When PbCu2O2 [C2/c, #15] (temperature: 300) is calculated with Boltzmann equation in the hybrid HSE06, the Tr(κ_ph)/3 at 300 K at the HSE06 level is 3.48 W m-1 K-1, the lowest directional lattice thermal conductivity at 300 K from the Boltzmann transport equation with HSE06 is 2.82 W m-1 K-1, the highest-to-lowest directional ratio of lattice thermal conductivity κ_l at 300 K obtained by solving the BTE with HSE06 is 1.57, the average phonon linewidth-to-frequency ratio at 300 K from the Boltzmann transport equation with HSE06 is 2.13 % and the relative weight of the Wigner coherence term in κ_lat at 300 K (BTE with the HSE06 hybrid functional) is 5.09 %.

When B2O3 (boric oxide) [Pbcn, #60] (temperature: 300) is calculated with Boltzmann equation in the hybrid HSE06, the Tr(κ_ph)/3 at 300 K at the HSE06 level is 90.7 W m-1 K-1, the lowest directional lattice thermal conductivity at 300 K from the Boltzmann transport equation with HSE06 is 87.14 W m-1 K-1, the highest-to-lowest directional ratio of lattice thermal conductivity κ_l at 300 K obtained by solving the BTE with HSE06 is 1.09, the average phonon linewidth-to-frequency ratio at 300 K from the Boltzmann transport equation with HSE06 is 0.36 % and the relative weight of the Wigner coherence term in κ_lat at 300 K (BTE with the HSE06 hybrid functional) is 0.57 %. Experiment gives B2O3 (amorphous) a thermal conductivity of 0.52 W/(m K) (298 K, hot-wire).

We ran Boltzmann equation in the hybrid HSE06 on zinc-blende beryllium sulphide [F-43m, #216] (temperature: 300) and found that its Tr(κ_ph)/3 at 300 K at the HSE06 level is 169.0 W m-1 K-1, its lowest directional lattice thermal conductivity at 300 K from the Boltzmann transport equation with HSE06 is 168.82 W m-1 K-1, its highest-to-lowest directional ratio of lattice thermal conductivity κ_l at 300 K obtained by solving the BTE with HSE06 is 1.00, its average phonon linewidth-to-frequency ratio at 300 K from the Boltzmann transport equation with HSE06 is 0.30 % and its relative weight of the Wigner coherence term in κ_lat at 300 K (BTE with the HSE06 hybrid functional) is 0.48 %.

We ran Boltzmann equation in the hybrid HSE06 on ZnHfN2 [P3m1, #156] (temperature: 300) and found that its Tr(κ_ph)/3 at 300 K at the HSE06 level is 10.0 W m-1 K-1, its lowest directional lattice thermal conductivity at 300 K from the Boltzmann transport equation with HSE06 is 8.76 W m-1 K-1, its highest-to-lowest directional ratio of lattice thermal conductivity κ_l at 300 K obtained by solving the BTE with HSE06 is 1.21, its average phonon linewidth-to-frequency ratio at 300 K from the Boltzmann transport equation with HSE06 is 2.91 % and its relative weight of the Wigner coherence term in κ_lat at 300 K (BTE with the HSE06 hybrid functional) is 2.10 %.

We ran Boltzmann equation in the hybrid HSE06 on TlNi3ScHf3Te8 [P3m1] (temperature: 300) and found that its Tr(κ_ph)/3 at 300 K at the HSE06 level is 0.72 W m-1 K-1, its lowest directional lattice thermal conductivity at 300 K from the Boltzmann transport equation with HSE06 is 0.10 W m-1 K-1, its highest-to-lowest directional ratio of lattice thermal conductivity κ_l at 300 K obtained by solving the BTE with HSE06 is 10.09, its average phonon linewidth-to-frequency ratio at 300 K from the Boltzmann transport equation with HSE06 is 2.59 % and its relative weight of the Wigner coherence term in κ_lat at 300 K (BTE with the HSE06 hybrid functional) is 14.17 %.

When LuYO2S [P3m1, #156] (temperature: 300) is calculated with Boltzmann equation in the hybrid HSE06, the Tr(κ_ph)/3 at 300 K at the HSE06 level is 12.3 W m-1 K-1, the lowest directional lattice thermal conductivity at 300 K from the Boltzmann transport equation with HSE06 is 8.39 W m-1 K-1, the highest-to-lowest directional ratio of lattice thermal conductivity κ_l at 300 K obtained by solving the BTE with HSE06 is 1.69, the average phonon linewidth-to-frequency ratio at 300 K from the Boltzmann transport equation with HSE06 is 1.16 % and the relative weight of the Wigner coherence term in κ_lat at 300 K (BTE with the HSE06 hybrid functional) is 0.84 %.

When cristobalite-type boron orthophosphate (temperature: 300) is calculated with Boltzmann equation in the hybrid HSE06, the Tr(κ_ph)/3 at 300 K at the HSE06 level is 48.3 W m-1 K-1, the lowest directional lattice thermal conductivity at 300 K from the Boltzmann transport equation with HSE06 is 42.89 W m-1 K-1, the highest-to-lowest directional ratio of lattice thermal conductivity κ_l at 300 K obtained by solving the BTE with HSE06 is 1.19, the average phonon linewidth-to-frequency ratio at 300 K from the Boltzmann transport equation with HSE06 is 0.72 % and the relative weight of the Wigner coherence term in κ_lat at 300 K (BTE with the HSE06 hybrid functional) is 0.43 %.

When FeSn2SbO8 [Cmmm] (temperature: 300) is calculated with Boltzmann equation in the hybrid HSE06 (remark: without scattering by spins), the Tr(κ_ph)/3 at 300 K at the HSE06 level is 27.3 W m-1 K-1, the lowest directional lattice thermal conductivity at 300 K from the Boltzmann transport equation with HSE06 is 25.24 W m-1 K-1 and the highest-to-lowest directional ratio of lattice thermal conductivity κ_l at 300 K obtained by solving the BTE with HSE06 is 1.21.

When KNa4LiAlAs3 [P-1, #2] (temperature: 300) is calculated with Boltzmann equation in the hybrid HSE06, the Tr(κ_ph)/3 at 300 K at the HSE06 level is 0.67 W m-1 K-1, the lowest directional lattice thermal conductivity at 300 K from the Boltzmann transport equation with HSE06 is 0.54 W m-1 K-1, the highest-to-lowest directional ratio of lattice thermal conductivity κ_l at 300 K obtained by solving the BTE with HSE06 is 1.45, the average phonon linewidth-to-frequency ratio at 300 K from the Boltzmann transport equation with HSE06 is 5.78 % and the relative weight of the Wigner coherence term in κ_lat at 300 K (BTE with the HSE06 hybrid functional) is 38.60 %.

When CuMgPt2O6 [Cmmm, #65] (temperature: 300) is calculated with Boltzmann equation in the hybrid HSE06 (remark: without scattering by spins), the Tr(κ_ph)/3 at 300 K at the HSE06 level is 27.7 W m-1 K-1, the lowest directional lattice thermal conductivity at 300 K from the Boltzmann transport equation with HSE06 is 15.51 W m-1 K-1 and the highest-to-lowest directional ratio of lattice thermal conductivity κ_l at 300 K obtained by solving the BTE with HSE06 is 2.82.

When w-boron nitride (temperature: 300) is calculated with Boltzmann equation in the hybrid HSE06, the Tr(κ_ph)/3 at 300 K at the HSE06 level is 771.0 W m-1 K-1, the lowest directional lattice thermal conductivity at 300 K from the Boltzmann transport equation with HSE06 is 726.50 W m-1 K-1, the highest-to-lowest directional ratio of lattice thermal conductivity κ_l at 300 K obtained by solving the BTE with HSE06 is 1.09, the average phonon linewidth-to-frequency ratio at 300 K from the Boltzmann transport equation with HSE06 is 0.04 % and the relative weight of the Wigner coherence term in κ_lat at 300 K (BTE with the HSE06 hybrid functional) is 0.02 %. In experiments on BN (cubic, F-43m), the thermal conductivity is 740 W/(m K) (296 K).

When spinel Cu2GeO4 [I4_1/amd, #141] (temperature: 300) is calculated with Boltzmann equation in the hybrid HSE06 (remark: without scattering by spins), the Tr(κ_ph)/3 at 300 K at the HSE06 level is 22.3 W m-1 K-1, the lowest directional lattice thermal conductivity at 300 K from the Boltzmann transport equation with HSE06 is 6.21 W m-1 K-1 and the highest-to-lowest directional ratio of lattice thermal conductivity κ_l at 300 K obtained by solving the BTE with HSE06 is 4.88.

We ran Boltzmann equation in the hybrid HSE06 on SnGeO4 [Cmmm] (temperature: 300) and found that its Tr(κ_ph)/3 at 300 K at the HSE06 level is 33.4 W m-1 K-1, its lowest directional lattice thermal conductivity at 300 K from the Boltzmann transport equation with HSE06 is 25.85 W m-1 K-1, its highest-to-lowest directional ratio of lattice thermal conductivity κ_l at 300 K obtained by solving the BTE with HSE06 is 1.56, its average phonon linewidth-to-frequency ratio at 300 K from the Boltzmann transport equation with HSE06 is 1.06 % and its relative weight of the Wigner coherence term in κ_lat at 300 K (BTE with the HSE06 hybrid functional) is 0.84 %.

When B4 magnesium sulphide (temperature: 300) is calculated with Boltzmann equation in the hybrid HSE06, the Tr(κ_ph)/3 at 300 K at the HSE06 level is 39.3 W m-1 K-1, the lowest directional lattice thermal conductivity at 300 K from the Boltzmann transport equation with HSE06 is 38.68 W m-1 K-1, the highest-to-lowest directional ratio of lattice thermal conductivity κ_l at 300 K obtained by solving the BTE with HSE06 is 1.05, the average phonon linewidth-to-frequency ratio at 300 K from the Boltzmann transport equation with HSE06 is 0.65 % and the relative weight of the Wigner coherence term in κ_lat at 300 K (BTE with the HSE06 hybrid functional) is 0.19 %.

When LiBa3CeMgCd4As7 [R3m, #160] (temperature: 300) is calculated with Boltzmann equation in the hybrid HSE06, the Tr(κ_ph)/3 at 300 K at the HSE06 level is 2.48 W m-1 K-1, the lowest directional lattice thermal conductivity at 300 K from the Boltzmann transport equation with HSE06 is 1.59 W m-1 K-1, the highest-to-lowest directional ratio of lattice thermal conductivity κ_l at 300 K obtained by solving the BTE with HSE06 is 1.83, the average phonon linewidth-to-frequency ratio at 300 K from the Boltzmann transport equation with HSE06 is 2.10 % and the relative weight of the Wigner coherence term in κ_lat at 300 K (BTE with the HSE06 hybrid functional) is 6.53 %.

When AgBiS2 (silver bismuth disulfide) [C2/c, #15] (temperature: 300) is calculated with Boltzmann equation in the hybrid HSE06, the Tr(κ_ph)/3 at 300 K at the HSE06 level is 0.62 W m-1 K-1, the lowest directional lattice thermal conductivity at 300 K from the Boltzmann transport equation with HSE06 is 0.52 W m-1 K-1, the highest-to-lowest directional ratio of lattice thermal conductivity κ_l at 300 K obtained by solving the BTE with HSE06 is 1.54, the average phonon linewidth-to-frequency ratio at 300 K from the Boltzmann transport equation with HSE06 is 6.11 % and the relative weight of the Wigner coherence term in κ_lat at 300 K (BTE with the HSE06 hybrid functional) is 30.19 %. When AgBiS2 (alloy, Fm-3m) is measured, the thermal conductivity is 0.68 W/(m K) (298 K, less the electrons' part).

When La4Ti3O12 [R-3, #148] (temperature: 300) is calculated with Boltzmann equation in the hybrid HSE06, the Tr(κ_ph)/3 at 300 K at the HSE06 level is 2.6 W m-1 K-1, the lowest directional lattice thermal conductivity at 300 K from the Boltzmann transport equation with HSE06 is 2.35 W m-1 K-1, the highest-to-lowest directional ratio of lattice thermal conductivity κ_l at 300 K obtained by solving the BTE with HSE06 is 1.16, the mean relative phonon linewidth at 300 K (HSE06) is 3.6 % and the relative weight of the Wigner coherence term in κ_lat at 300 K (BTE with the HSE06 hybrid functional) is 27.00 %.

When cristobalite-type boron arsenate [I-4, #82] (temperature: 300) is calculated with Boltzmann equation in the hybrid HSE06, the Tr(κ_ph)/3 at 300 K at the HSE06 level is 41.8 W m-1 K-1, the lowest directional lattice thermal conductivity at 300 K from the Boltzmann transport equation with HSE06 is 35.18 W m-1 K-1, the highest-to-lowest directional ratio of lattice thermal conductivity κ_l at 300 K obtained by solving the BTE with HSE06 is 1.28, the average phonon linewidth-to-frequency ratio at 300 K from the Boltzmann transport equation with HSE06 is 0.76 % and the relative weight of the Wigner coherence term in κ_lat at 300 K (BTE with the HSE06 hybrid functional) is 0.25 %.

We ran Boltzmann equation in the hybrid HSE06 on Zn2WMo2O8 [Cmc21] (temperature: 300) and found that its Tr(κ_ph)/3 at 300 K at the HSE06 level is 9.2 W m-1 K-1, its lowest directional lattice thermal conductivity at 300 K from the Boltzmann transport equation with HSE06 is 6.23 W m-1 K-1, its highest-to-lowest directional ratio of lattice thermal conductivity κ_l at 300 K obtained by solving the BTE with HSE06 is 1.86, its average phonon linewidth-to-frequency ratio at 300 K from the Boltzmann transport equation with HSE06 is 1.28 % and its relative weight of the Wigner coherence term in κ_lat at 300 K (BTE with the HSE06 hybrid functional) is 3.20 %.

We ran Boltzmann equation in the hybrid HSE06 on CuAl3SiAs4Te [P1, #1] (temperature: 300) and found that its Tr(κ_ph)/3 at 300 K at the HSE06 level is 14.6 W m-1 K-1, its lowest directional lattice thermal conductivity at 300 K from the Boltzmann transport equation with HSE06 is 14.20 W m-1 K-1, its highest-to-lowest directional ratio of lattice thermal conductivity κ_l at 300 K obtained by solving the BTE with HSE06 is 1.06, its average phonon linewidth-to-frequency ratio at 300 K from the Boltzmann transport equation with HSE06 is 0.62 % and its relative weight of the Wigner coherence term in κ_lat at 300 K (BTE with the HSE06 hybrid functional) is 0.47 %.

When Sm2GeO5 [P2_1/c, #14] (temperature: 300) is calculated with Boltzmann equation in the hybrid HSE06, the Tr(κ_ph)/3 at 300 K at the HSE06 level is 2.12 W m-1 K-1, the lowest directional lattice thermal conductivity at 300 K from the Boltzmann transport equation with HSE06 is 1.48 W m-1 K-1, the highest-to-lowest directional ratio of lattice thermal conductivity κ_l at 300 K obtained by solving the BTE with HSE06 is 1.72, the mean relative phonon linewidth at 300 K (HSE06) is 2.8 % and the relative weight of the Wigner coherence term in κ_lat at 300 K (BTE with the HSE06 hybrid functional) is 22.05 %.

We ran Boltzmann equation in the hybrid HSE06 on FePt2TaO8 [Immm, #71] (temperature: 300) (remark: without scattering by spins, k-mesh untested) and found that its Tr(κ_ph)/3 at 300 K at the HSE06 level is 26.5 W m-1 K-1, its lowest directional lattice thermal conductivity at 300 K from the Boltzmann transport equation with HSE06 is 20.02 W m-1 K-1 and its highest-to-lowest directional ratio of lattice thermal conductivity κ_l at 300 K obtained by solving the BTE with HSE06 is 1.93.

We ran Boltzmann equation in the hybrid HSE06 on delafossite CuGaO2 [R-3m] (temperature: 300) and found that its Tr(κ_ph)/3 at 300 K at the HSE06 level is 30.9 W m-1 K-1, its lowest directional lattice thermal conductivity at 300 K from the Boltzmann transport equation with HSE06 is 24.20 W m-1 K-1, its highest-to-lowest directional ratio of lattice thermal conductivity κ_l at 300 K obtained by solving the BTE with HSE06 is 1.83, its average phonon linewidth-to-frequency ratio at 300 K from the Boltzmann transport equation with HSE06 is 1.53 % and its relative weight of the Wigner coherence term in κ_lat at 300 K (BTE with the HSE06 hybrid functional) is 0.52 %.

We ran Boltzmann equation in the hybrid HSE06 on BaNd2MnO5 [I4/mcm] (temperature: 300) (remark: without scattering by spins) and found that its Tr(κ_ph)/3 at 300 K at the HSE06 level is 1.81 W m-1 K-1, its lowest directional lattice thermal conductivity at 300 K from the Boltzmann transport equation with HSE06 is 1.81 W m-1 K-1 and its highest-to-lowest directional ratio of lattice thermal conductivity κ_l at 300 K obtained by solving the BTE with HSE06 is 1.01.

When NaFeS2 [Pna2_1, #33] (temperature: 300) is calculated with Boltzmann equation in the hybrid HSE06 (remark: without scattering by spins), the Tr(κ_ph)/3 at 300 K at the HSE06 level is 1.66 W m-1 K-1, the lowest directional lattice thermal conductivity at 300 K from the Boltzmann transport equation with HSE06 is 1.37 W m-1 K-1 and the highest-to-lowest directional ratio of lattice thermal conductivity κ_l at 300 K obtained by solving the BTE with HSE06 is 1.49.

We ran Boltzmann equation in the hybrid HSE06 on MgVO2 [P4/mmm] (temperature: 300) (remark: without scattering by spins) and found that its Tr(κ_ph)/3 at 300 K at the HSE06 level is 39.8 W m-1 K-1, its lowest directional lattice thermal conductivity at 300 K from the Boltzmann transport equation with HSE06 is 35.14 W m-1 K-1 and its highest-to-lowest directional ratio of lattice thermal conductivity κ_l at 300 K obtained by solving the BTE with HSE06 is 1.20.

When LaZnPO [P4/nmm, #129] (temperature: 300) is calculated with Boltzmann equation in the hybrid HSE06, the Tr(κ_ph)/3 at 300 K at the HSE06 level is 8.1 W m-1 K-1, the lowest directional lattice thermal conductivity at 300 K from the Boltzmann transport equation with HSE06 is 3.32 W m-1 K-1, the highest-to-lowest directional ratio of lattice thermal conductivity κ_l at 300 K obtained by solving the BTE with HSE06 is 3.17, the average phonon linewidth-to-frequency ratio at 300 K from the Boltzmann transport equation with HSE06 is 1.91 % and the relative weight of the Wigner coherence term in κ_lat at 300 K (BTE with the HSE06 hybrid functional) is 1.55 %.

When Mg4CrS5 [Cc, #9] (temperature: 300) is calculated with Boltzmann equation in the hybrid HSE06 (remark: without scattering by spins), the Tr(κ_ph)/3 at 300 K at the HSE06 level is 5.68 W m-1 K-1, the lowest directional lattice thermal conductivity at 300 K from the Boltzmann transport equation with HSE06 is 5.00 W m-1 K-1 and the highest-to-lowest directional ratio of lattice thermal conductivity κ_l at 300 K obtained by solving the BTE with HSE06 is 1.32.

When calcite-type ferric borate (temperature: 300) is calculated with Boltzmann equation in the hybrid HSE06 (remark: without scattering by spins), the Tr(κ_ph)/3 at 300 K at the HSE06 level is 14.6 W m-1 K-1, the lowest directional lattice thermal conductivity at 300 K from the Boltzmann transport equation with HSE06 is 13.90 W m-1 K-1 and the highest-to-lowest directional ratio of lattice thermal conductivity κ_l at 300 K obtained by solving the BTE with HSE06 is 1.08.

When LiCaN [Pna2_1, #33] (temperature: 300) is calculated with Boltzmann equation in the hybrid HSE06, the Tr(κ_ph)/3 at 300 K at the HSE06 level is 1.95 W m-1 K-1, the lowest directional lattice thermal conductivity at 300 K from the Boltzmann transport equation with HSE06 is 1.32 W m-1 K-1, the highest-to-lowest directional ratio of lattice thermal conductivity κ_l at 300 K obtained by solving the BTE with HSE06 is 1.86, the average phonon linewidth-to-frequency ratio at 300 K from the Boltzmann transport equation with HSE06 is 4.24 % and the relative weight of the Wigner coherence term in κ_lat at 300 K (BTE with the HSE06 hybrid functional) is 31.57 %.

When Al2Ti2GeO9 [C2/c, #15] (temperature: 300) is calculated with Boltzmann equation in the hybrid HSE06, the Tr(κ_ph)/3 at 300 K at the HSE06 level is 5.5 W m-1 K-1, the lowest directional lattice thermal conductivity at 300 K from the Boltzmann transport equation with HSE06 is 4.79 W m-1 K-1, the highest-to-lowest directional ratio of lattice thermal conductivity κ_l at 300 K obtained by solving the BTE with HSE06 is 1.31, the average phonon linewidth-to-frequency ratio at 300 K from the Boltzmann transport equation with HSE06 is 2.66 % and the relative weight of the Wigner coherence term in κ_lat at 300 K (BTE with the HSE06 hybrid functional) is 19.96 %.

When Ni(BrO3)2 (nickel(II) bromate) [Pa-3, #205] (temperature: 300) is calculated with Boltzmann equation in the hybrid HSE06 (remark: without scattering by spins), the Tr(κ_ph)/3 at 300 K at the HSE06 level is 1.78 W m-1 K-1, the lowest directional lattice thermal conductivity at 300 K from the Boltzmann transport equation with HSE06 is 1.78 W m-1 K-1 and the highest-to-lowest directional ratio of lattice thermal conductivity κ_l at 300 K obtained by solving the BTE with HSE06 is 1.00.